First-principles data

With DFT (PBEsol), we obtain for triclinic Ba₂HfBiO₆ (P1̄) a volume of 15 Å³ per atom. With PET-OMat-S (machine-learned potential), we obtain for SrAgTeBr (P4/nmm) a volume of 29 Å³ per atom. Calculations on B2 TiPt (Pm-3m) with DFT (r2SCAN) yield a volume of 16 Å³ per atom. As measured, it has a volume of 16.26 Å³/atom (diffraction). Calculations on monoclinic C₁₄H₂₄Si₂ (C2/m) with rVV10 yield a volume of 10 Å³ per atom. Measurements on it find a volume of 10.27 Å³/atom (173 K, diffraction). With MACE-MPA-0 (machine-learned potential), we obtain for Y5C (R-3m) (+2.4% uniaxial strain along [1-100]) a volume of 28 Å³ per atom. With r²SCAN+D3(BJ), we obtain for monoclinic As₈SeS₅ (C2/m) a volume of 22 Å³ per atom. With DFT (r2SCAN), we obtain for orthorhombic Nb₂MoWPt₂Al₁₀ (Fmm2) (under 2.5 GPa pressure) a volume of 15 Å³ per atom. Calculations on YCu2Al3 (P6/mmm) with DFT (PBEsol) yield a volume of 16 Å³ per atom.